Computed values

CSi<sub>3</sub> [C2/m], +1.5% biaxial strain in the (001) plane
functional: GGA-PBEsol
cell parameter a: 12.93 Å
length of lattice vector b: 3.381 Å
unit-cell edge length c: 6.009 Å
density: 2.708 g/cm³
nearest-neighbor distance averaged over all atoms: 1.972 Å
shortest Si–X distance (X in the first shell): 2.001 Å

AsB<sub>3</sub>PSb [P3m1]
functional: r²SCAN
cell parameter a: 3.442 Å
unit-cell edge length c: 8.459 Å
density: 4.976 g/cm³
nearest-neighbor distance averaged over all atoms: 2.048 Å
shortest B–X distance (X in the first shell): 1.927 Å
d<sub>max</sub> from B to its first coordination shell: 2.282 Å

MgPb3SnS5 [R3m], -3.6% uniaxial strain along [0001]
functional: r²SCAN
cell parameter a: 4.132 Å
unit-cell edge length c: 48.98 Å
density: 6.363 g/cm³
nearest-neighbor distance averaged over all atoms: 2.859 Å
shortest Pb–X distance (X in the first shell): 2.940 Å
d<sub>max</sub> from Pb to its first coordination shell: 2.975 Å

LiS<sub>2</sub>Y [R-3m]
functional: r²SCAN
cell parameter a: 3.904 Å
unit-cell edge length c: 18.48 Å
density: 3.268 g/cm³
nearest-neighbor distance averaged over all atoms: 2.728 Å
measured: a = 3.898, c = 18.56 Å

ScInAl2N4 [R3m], +1.5% biaxial strain in the (0001) plane
functional: r²SCAN
cell parameter a: 3.107 Å
unit-cell edge length c: 29.91 Å
density: 5.377 g/cm³
nearest-neighbor distance averaged over all atoms: 2.157 Å
shortest Sc–X distance (X in the first shell): 2.209 Å
d<sub>max</sub> from Sc to its first coordination shell: 2.224 Å

o-N<sub>4</sub>Zr<sub>3</sub>
functional: r²SCAN
cell parameter a: 9.796 Å
length of lattice vector b: 3.282 Å
unit-cell edge length c: 10.82 Å
density: 6.297 g/cm³
nearest-neighbor distance averaged over all atoms: 2.130 Å
measured: a = 9.729 Å (X-ray powder diffraction refinement, on the paper's own axes); N4Zr3 (cubic (c-N4Zr3), I-43d): density = 7.15 g/cm³

Ca<sub>2</sub>MgN<sub>2</sub> [C2/m], +1% biaxial strain in the (001) plane
functional: HSE
cell parameter a: 11.59 Å
length of lattice vector b: 4.863 Å
unit-cell edge length c: 7.377 Å
density: 2.479 g/cm³
nearest-neighbor distance averaged over all atoms: 2.167 Å
shortest Ca–X distance (X in the first shell): 2.337 Å

S [P3<sub>2</sub>21], -0.75% uniaxial strain along [0001]
functional: HSE06+D3
cell parameter a: 8.041 Å
unit-cell edge length c: 4.294 Å
density: 1.993 g/cm³
nearest-neighbor distance averaged over all atoms: 2.038 Å
shortest S–X distance (X in the first shell): 2.036 Å
d<sub>max</sub> from S to its first coordination shell: 2.041 Å
measured: unstrained S (octahedral (orthorhombic), Fddd): density = 2.07 g/cm³ (273 K)

Al<sub>3</sub>In<sub>4</sub>P<sub>4</sub>Sb<sub>3</sub> [R3m]
functional: r²SCAN
cell parameter a: 4.250 Å
unit-cell edge length c: 73.01 Å
density: 4.490 g/cm³
nearest-neighbor distance averaged over all atoms: 2.525 Å

BiInS<sub>2</sub> [C2/m], at 8 GPa
functional: GGA-PBEsol
cell parameter a: 16.15 Å
length of lattice vector b: 3.601 Å
unit-cell edge length c: 6.025 Å
density: 7.392 g/cm³
nearest-neighbor distance averaged over all atoms: 2.564 Å
shortest S–X distance (X in the first shell): 2.524 Å

Al<sub>3</sub>PSb<sub>2</sub> [P3m1], +0.8% uniaxial strain along [0001]
functional: r²SCAN
cell parameter a: 4.196 Å
unit-cell edge length c: 20.83 Å
density: 3.718 g/cm³
nearest-neighbor distance averaged over all atoms: 2.524 Å
shortest Sb–X distance (X in the first shell): 2.619 Å
d<sub>max</sub> from Sb to its first coordination shell: 2.680 Å

AgClCs<sub>2</sub> [Cmcm]
functional: r²SCAN
cell parameter a: 5.095 Å
length of lattice vector b: 28.14 Å
unit-cell edge length c: 4.984 Å
density: 3.803 g/cm³
nearest-neighbor distance averaged over all atoms: 3.310 Å

Ti2ZnSn [C2/m]
functional: GGA-PBEsol
cell parameter a: 5.683 Å
length of lattice vector b: 5.671 Å
unit-cell edge length c: 4.125 Å
density: 6.989 g/cm³
nearest-neighbor distance averaged over all atoms: 2.836 Å
average distance from Zn to its 12 nearest neighbors: 2.865 Å

BPt<sub>2</sub> [Pnnm]
functional: r²SCAN
cell parameter a: 4.256 Å
length of lattice vector b: 5.629 Å
unit-cell edge length c: 3.278 Å
density: 16.96 g/cm³
nearest-neighbor distance averaged over all atoms: 2.155 Å
shortest Pt nearest-neighbor distance: 2.155 Å

CdSiN2 [I-42d], +1.2% biaxial strain in the (001) plane
functional: r²SCAN
cell parameter a: 4.859 Å
unit-cell edge length c: 8.029 Å
density: 5.905 g/cm³
nearest-neighbor distance averaged over all atoms: 1.886 Å
shortest Cd–X distance (X in the first shell): 2.295 Å
d<sub>max</sub> from Cd to its first coordination shell: 2.295 Å

Zn5STe4 [Imm2]
functional: r²SCAN
cell parameter a: 4.227 Å
length of lattice vector b: 21.16 Å
unit-cell edge length c: 5.941 Å
density: 5.433 g/cm³
nearest-neighbor distance averaged over all atoms: 2.526 Å

palmierite-type O<sub>8</sub>Sr<sub>3</sub>V<sub>2</sub>
functional: r²SCAN
cell parameter a: 5.609 Å
unit-cell edge length c: 20.12 Å
density: 4.478 g/cm³
nearest-neighbor distance averaged over all atoms: 1.883 Å
measured: a = 5.619, c = 20.105 Å (powder, 295 K, combined X-ray and neutron Rietveld refinement)

Rb4AuICl2 [P2/m]
functional: r²SCAN
cell parameter a: 8.413 Å
length of lattice vector b: 4.858 Å
unit-cell edge length c: 8.521 Å
density: 3.720 g/cm³
nearest-neighbor distance averaged over all atoms: 3.385 Å
lattice angle β of the conventional cell: 109.2 °

GeSi<sub>5</sub> [Imm2], at 4 GPa
functional: r²SCAN
cell parameter a: 3.822 Å
length of lattice vector b: 11.46 Å
unit-cell edge length c: 5.400 Å
density: 2.992 g/cm³
nearest-neighbor distance averaged over all atoms: 2.330 Å
shortest Ge–X distance (X in the first shell): 2.360 Å

CuP<sub>3</sub>Si<sub>2</sub> [Imm2]
functional: r²SCAN
cell parameter a: 3.678 Å
length of lattice vector b: 11.02 Å
unit-cell edge length c: 5.270 Å
density: 3.306 g/cm³
nearest-neighbor distance averaged over all atoms: 2.234 Å
shortest Cu–X distance (X in the first shell): 2.258 Å

SrNiSi [P4/nmm], +0.5% biaxial strain in the (001) plane
functional: r²SCAN
cell parameter a: 4.004 Å
unit-cell edge length c: 8.855 Å
density: 4.081 g/cm³
nearest-neighbor distance averaged over all atoms: 2.593 Å
shortest Sr–X distance (X in the first shell): 3.217 Å
d<sub>max</sub> from Sr to its first coordination shell: 3.300 Å

O<sub>3</sub>W [Pm-3m], +2.4% biaxial strain in the (111) plane
functional: HSE
cell parameter a: 3.809 Å
density: 6.976 g/cm³
nearest-neighbor distance averaged over all atoms: 1.905 Å
shortest W–X distance (X in the first shell): 1.905 Å
d<sub>max</sub> from W to its first coordination shell: 1.905 Å
strain perpendicular to the (111) plane: -2.754 %
measured: unstrained O3W (P21/c): density = 7.16 g/cm³ (crystalline, approximate); unstrained O3W (Pm-3m): a = 3.772 Å (powder)

Al<sub>2</sub>AuCuSe<sub>4</sub> [I-4]
functional: HSE
cell parameter a: 5.760 Å
unit-cell edge length c: 11.13 Å
density: 5.669 g/cm³
nearest-neighbor distance averaged over all atoms: 2.435 Å
shortest Au–X distance (X in the first shell): 2.606 Å
d<sub>max</sub> from Au to its first coordination shell: 2.606 Å

CdF<sub>4</sub>Rb<sub>2</sub> [I4/mmm]
functional: r²SCAN
cell parameter a: 4.421 Å
unit-cell edge length c: 13.91 Å
density: 4.389 g/cm³
nearest-neighbor distance averaged over all atoms: 2.359 Å
measured: a = 4.414, c = 13.98 Å (K2NiF4 type)